Within LDA, NbAs2 [I4/mmm] is found to have an average DOS within approximately ±0.2 eV of the Fermi level of 0.461 states/eV per atom.
Within r²SCAN, InAlO3 [P63/mmc] is found to have a calculated VBM–CBM gap of 3.0 eV.
NaNO3 [#155] (under +6.75% shear between [1-100] and [0001]) was studied in LDA, where its calculated VBM–CBM gap equals 2.9 eV.
ordered Hg0.5Zn0.5Te [#156] ((0001)-plane biaxial strain: +0.75%) was studied in PBE, where its calculated VBM–CBM gap equals 0.0 eV.
Within PBE, ordered TiGe0.5Si1.5 [#5] is found to have a minimum first-shell distance around Ge of 2.574 Å and a longest Ge–X distance (X = first-shell neighbor) of 2.829 Å.
KCaF3 fluoroperovskite [#221] was studied in LDA, where its Hill shear modulus equals 28.77 GPa, its Hill Young's modulus EH equals 74.90 GPa, its elastic stiffness coefficient c11 equals 146.8 GPa, its elastic stiffness coefficient c12 equals 21.11 GPa and its elastic stiffness coefficient c44 equals 16.01 GPa.
ordered Sn0.5Ge0.25Si0.25 [#115] (under biaxial strain of +1% in the (001) plane, other dimensions fixed) was studied in PBEsol, where its calculated VBM–CBM gap equals 0.0 eV.
Mg2Zn5O7 [#160] (at p = 12 GPa) was studied in r²SCAN, where its a equals 3.151 Å, its c-axis lattice parameter equals 53.93 Å, its density equals 5.238 g/cm3, its mean nearest-neighbor separation equals 1.926 Å, its minimum first-shell distance around O equals 1.915 Å and its longest O–X distance (X = first-shell neighbor) equals 1.935 Å.
IrCuAl2 [#156] (lattice fixed to that of NiCuAl2) was studied in PBEsol, where its average DOS within approximately ±0.2 eV of the Fermi level equals 0.373 states/eV per atom, its average band velocity magnitude at EF equals 6.773 10⁵ m/s, its Drude ħω_p (rms average over x, y and z) equals 6.813 eV, its basal-plane Drude plasma energy ħω_p equals 6.918 eV, its c-axis Drude plasma frequency equals 6.599 eV and its directionally averaged resistivity–mean free path product equals 8.807 10⁻¹⁶ Ω m².
Within PBEsol, Co2Cu3Al2 [#160] ((0001)-plane biaxial strain: +1%) is found to have an average volume per atom of 12 Å³/atom.
A sheet of Mo2SeS3 (-0.8% biaxial strain in its plane) was studied in r²SCAN (remark: doubtful), where its electron affinity χ equals 3.8 eV.
HfTa2WC4 [#160] was studied in PET-MAD-S 1.6 (machine-learned potential), where its average volume per atom equals 11 Å³/atom.
B2 NiTi [Pm-3m] was studied in PBE, where its average volume per atom equals 14 Å³/atom. When NiTi (P21/m) is measured, the volume is 13.73 Å³/atom (diffraction).
Within PBE, SnPSe3 [P21/c] (-2% uniaxial strain along [100]) is found to have a calculated VBM–CBM gap of 1.3 eV. In experiments on unstrained SnPSe3 (P21/c), the band gap is 1.73 eV (single crystal).
Cd3PbS4 [#65] was studied in PBEsol, where its average DOS within approximately ±0.2 eV of the Fermi level equals 0.095 states/eV per atom.
FeCo3Ni [#8] ((001)-plane biaxial strain: -0.75%) was studied in EAM (force field), where its elastic strain energy equals 0.668 meV/atom and its average in-plane stress (tensile positive) equals -1.515 GPa.
Ta2WC3 [P-3m1] was studied in PET-OMat-S (machine-learned potential), where its average volume per atom equals 11 Å³/atom.
NbCo2 [#227] (under biaxial strain of +1% in the (111) plane, other dimensions fixed) was studied in PBEsol, where its average DOS within approximately ±0.2 eV of the Fermi level equals 1.601 states/eV per atom, its elastic strain energy equals 4.308 meV/atom and its average in-plane stress (tensile positive) equals 5.860 GPa.
ordered Sc0.4In0.2Ga0.4N [#166] was studied in PBE, where its electron effective mass equals 0.34 m0.
InTlNSb [#156] was studied in LDA, where its DOS(EF) equals 0.443 states/eV per atom.
Within LDA, LiPd7 [#225] (remark: doubtful) is found to have an average DOS within approximately ±0.2 eV of the Fermi level of 1.321 states/eV per atom.
Within PBE, MgCoAu [#38] (at p = 2.5 GPa) is found to have a net magnetization of 0.5 μ_B/atom.
Within rev-vdW-DF2, PbSnO2 [P4mm] is found to have an average volume per atom of 19 Å³/atom.
Within PBEsol, Cu2InGaO4 [C2/m] (-1% uniaxial strain along [001]) is found to have an average volume per atom of 12 Å³/atom.
Within PBE, NaAgClI [#160] (at p = 2 GPa) is found to have an a of 4.251 Å, a c-axis lattice parameter of 19.66 Å, a density of 4.746 g/cm3, a mean nearest-neighbor separation of 2.835 Å and a mean distance between the silver site and the 6 closest atoms of 2.930 Å.
ordered GaTe0.25Se0.5S0.25 [#156] was studied in PBE+D3(BJ), where its calculated VBM–CBM gap equals 0.6 eV.
Within PBE+D4, ordered Ga0.5Al0.5As0.25P0.75 [#42] is found to have a hole effective mass mh* harmonically averaged over directions of 0.252 m0.
Within LDA, PbGe2Te2Se [#1] (remark: doubtful) is found to have a hole effective mass mh* harmonically averaged over directions of 0.196 m0.
ordered Ta0.4Nb0.6N [#187] ((0001)-plane biaxial strain: -0.75%) was studied in PBE, where its a equals 2.935 Å, its c-axis lattice parameter equals 14.48 Å, its density equals 10.92 g/cm3, its mean nearest-neighbor separation equals 2.226 Å, its minimum first-shell distance around Nb equals 2.228 Å and its longest Nb–X distance (X = first-shell neighbor) equals 2.236 Å.
Cs2BiSbO4 [C2] (C2 order with 33% unlike pairs) was studied in MACE-MPA-0+D3(BJ) (machine-learned potential), where its Hill shear modulus equals 12.17 GPa, its Hill Young's modulus EH equals 31.27 GPa, its maximum zone-centre phonon frequency ω_max of the modelled cell equals 583.5 cm^-1, its energy relative to the C2 ordering with 100% unlike pairs equals -3.222 meV/atom, its ν (Hill average) equals 0.284 and its isotropic aggregate VP equals 2.646 km/s.
A two-dimensional (2D) nanosheet of PdTa2S3Se3 (+4.8% in-plane uniaxial strain perpendicular to the shortest lattice vector, other dimensions fixed) was studied in MACE-MPA-0 (machine-learned potential), where its elastic strain energy equals 20.78 meV/atom and its in-plane uniaxial stress (+ tensile, − compressive) equals 3.840 N/m.
Within PET-MAD-S 1.6 (machine-learned potential), Ge4SSe3 [Pmmm] is found to have a formation energy from the elements of -0.1 eV per atom.